Crystal  Symmetry  Case  Theory  Result  lab value
PtSi4C4Sn  P3m1, no. 156  +0.5% isotropic strain within the (11-20) plane  DFT (r2SCAN)  unit cell dimension a 3.195 Å; length of lattice vector c 14.57 Å; density ρ 6.137 g/cm³; mean distance to the closest neighbouring atom 1.938 Å; minimum first-shell coordination distance d_min of C 1.841 Å; longest C–X distance (X = first-shell neighbor) 1.955 Å  -
Hf2TiS5Se  Cm  -  r2SCAN+D3(BJ)  unit cell dimension a 13.24 Å; b lattice parameter 3.585 Å; length of lattice vector c 8.604 Å; density ρ 5.450 g/cm³; mean distance to the closest neighbouring atom 2.494 Å; angle β between the conventional lattice vectors a and c 106.0 deg  -
HfNbCrN3  Imm2, no. 44  -  DFT (r2SCAN)  unit cell dimension a 3.084 Å; b lattice parameter 4.416 Å; length of lattice vector c 9.332 Å; density ρ 9.549 g/cm³; mean distance to the closest neighbouring atom 2.145 Å; mean nearest-neighbour (NN) distance of niobium for a coordination number of 6 2.230 Å  -
Au2Nb3  I4/mmm, no. 139  +1.2% isotropic strain within the (001) plane  DFT (r2SCAN)  unit cell dimension a 3.443 Å; length of lattice vector c 15.12 Å; density ρ 12.47 g/cm³; mean distance to the closest neighbouring atom 2.861 Å; minimum first-shell coordination distance d_min of Nb 2.858 Å; longest Nb–X distance (X = first-shell neighbor) 3.443 Å  unstrained Au2Nb3 (I4/mmm): a = 3.38, c = 15.18 Å (diffraction)
CdMgSi2As4  I-4, no. 82  -  hybrid DFT (HSE06)  unit cell dimension a 5.914 Å; length of lattice vector c 10.84 Å; density ρ 4.316 g/cm³; mean distance to the closest neighbouring atom 2.430 Å; mean nearest-neighbour (NN) distance of arsenic for a coordination number of 4 2.498 Å  -
NiSrSeO6  P312, no. 149  at 6 gigapascals  DFT (r2SCAN)  unit cell dimension a 4.789 Å; length of lattice vector c 5.304 Å; density ρ 5.064 g/cm³; mean distance to the closest neighbouring atom 1.864 Å; minimum first-shell coordination distance d_min of Ni 1.843 Å; longest Ni–X distance (X = first-shell neighbor) 1.843 Å  -
Ga3AlP2Sb2  P3m1  -  DFT (r2SCAN)  unit cell dimension a 4.091 Å; length of lattice vector c 13.55 Å; density ρ 4.580 g/cm³; mean distance to the closest neighbouring atom 2.449 Å; minimum first-shell coordination distance d_min of Sb 2.572 Å; longest Sb–X distance (X = first-shell neighbor) 2.652 Å  -
Zn4SSeTe2  Cm, no. 8  under uniaxial strain of -3% in the [010] direction  hybrid DFT (HSE06)  unit cell dimension a 13.79 Å; b lattice parameter 4.021 Å; length of lattice vector c 7.257 Å; density ρ 5.249 g/cm³; mean distance to the closest neighbouring atom 2.452 Å; minimum first-shell coordination distance d_min of Te 2.583 Å  -